DFT results

Q: What does GGA-PBE give for InLiS [P4/mmm, No. 123]?
A: The volume is 22.3 Å³/atom.

Task: estimate the GGA-PBEsol result for AgCo [P-6m2, No. 187].
Answer: magnetization M 0.88 μB per atom

Q: What does r2SCAN+rVV10 give for MoSSe [P-6m2, No. 187] (-1% axial strain in the [0001] direction)?
A: The calculated VBM–CBM gap is 0.67 eV.
Experiment gives MoSSe (P3m1) a band gap of 1.96 eV (film, 1 layer, 13 K, scanning tunnelling spectroscopy).

Q: What does RPBE give for C2TaTi [R-3m, No. 166] (fixed HfTaC2 cell)?
A: The electronic density of states near the Fermi level (within about 0.2 eV) is 0.331 states/eV per atom and the mean magnitude of the group velocity on the Fermi surface is 6.296 10⁵ m/s.

Task: estimate the GGA-PBE result for AuNiPdZn [P4_222, No. 93].
Answer: electronic density of states near the Fermi level (within about 0.4 eV) 0.671 states/eV per atom

Task: estimate the MACE-MPA-0 (machine-learned potential) result for BaCrSb2 [I4/mmm, No. 139] (+2.4% strain along [100], no Poisson relaxation).
Answer: strain-induced change in total energy 3.385 meV per atom and uniaxial stress σ (positive in tension) 1.421 GPa

Q: What does GGA-PBE give for MgO8Zn7 [Pm, No. 6] (-0.5% axial strain in the [001] direction)?
A: The length of lattice vector a is 5.285 Å, the b is 3.293 Å, the c is 11.30 Å, the density ρ is 5.151 g/cm³, the average nearest-neighbor distance is 1.994 Å and the shortest O–neighbor distance in the first coordination shell is 1.980 Å.

Task: estimate the GGA-PBEsol result for α-N4Si3.
Answer: volume 10.5 Å³/atom
Measurements on N4Si3 (P31c) find a volume of 10.49 Å³/atom (diffraction).

Task: estimate the GGA-PBEsol result for CaO9Pb2Sn3 [P4mm, No. 99].
Answer: density ρ 7.773 g/cm³, average nearest-neighbor distance 2.126 Å, length of lattice vector a 4.057 Å, c 12.39 Å and average Sn-site bond length (5 nearest neighbors) 2.036 Å

Q: What does GGA-PBE give for BaO6SrTiZr [Pmm2, No. 25]?
A: The calculated VBM–CBM gap is 2.43 eV.

Task: estimate the GGA-PBEsol result for Ge9Si2Sn [Cm, No. 8] (+1.5% axial strain in the [010] direction).
Answer: strain-induced change in total energy 1.918 meV per atom and uniaxial stress σ (positive in tension) 1.784 GPa

Q: What does revPBE give for a 2D sheet of In2Te3 (biaxial in-plane strain ε = +1.5%)?
A: The electronic density of states near the Fermi level (within about 0.2 eV) is 0.357 states/eV per atom.